First-principles data

rhombohedral RbLi6BiO6 (space group R-3m), neutral V_Li, 28 atoms per supercell
functional: PBE
net spin magnetisation per cell: 0.932 μB
maximum spin magnetic moment on a single atom: 0.106 μB

orthorhombic Cd3Se2S (space group Imm2), (100)-oriented surface, d_slab = 4.3 Å
functional: PBE
mean nearest-neighbour distance: 2.531 Å
separation of the film's two opposite outermost atomic planes: 2.728 Å
separation of the closest pair of atoms: 2.483 Å

tetragonal SnSiGe2 (space group I-42d), (110)-oriented surface, d_slab = 4.1 Å, hydrogen termination
functional: HSE06@PBE
calculated smallest direct gap: 2.656 eV

orthorhombic calcium fluoride
functional: PET-MAD-S 1.6 (machine-learned potential)
formation energy: -4.2 eV per atom
lab value: CaF2 (Fm-3m): formation enthalpy -290 kcal/mol (298 K)

rutile-type silica, (100)-oriented surface, d_slab = 6.4 Å
functional: LDA
γ_surf: 1.7 J m⁻²
lab value: SiO2 (phase not stated): mean surface energy 0.287 J/m² (surface free energy in vacuo)

monoclinic magnesium metasilicate (MgSiO3) (space group C2/m)
functional: rigid-ion Morse (force field)
atomic volume: 10 A^3/atom
lab value: MgSiO3 (Pbca): volume 10.39 Å³/atom (diffraction)

tetragonal HZO (HfZrO4) (space group I-4m2), Sc_Hf, sublattice concentration 1/5
functional: PBEsol
remark: doubtful
energy of substitution: 3.0 eV

Au (space group Fm-3m), neutral Au vacancy, 27-atom cell, from the pure elements
functional: PBEsol
remark: doubtful: it includes the strain energy of another functional's geometry
energy of formation: 1.3 eV
lab value: Au (fcc, Fm-3m): vacancy formation energy 0.94 eV (dilatometry and X-ray lattice expansion)

monoclinic Nb5Te2S2 (space group C2/m)
functional: optB88-vdW
DOS within ~0.4 eV of E_F: 0.568 states/eV per atom

orthorhombic W2MoSi6 (space group Fmmm), neutral V_Si (next to 3 Mo, 5 Si and 2 W), 27-site supercell, all Δμ = 0 relative to the elemental phases
functional: optB88-vdW
remark: doubtful: it includes the strain energy of another functional's geometry
energy of formation: 2.3 eV

Ti2CN (space group P-1), neutral C vacancy, 32-atom cell
functional: r2SCAN
DOS within ~0.4 eV of E_F: 0.300 states/eV per atom

Heusler Ru2TiSn, (110)-oriented surface, d_slab = 6.6 Å
functional: LDA
remark: doubtful
DOS within ~0.2 eV of E_F: 0.799 states/eV per atom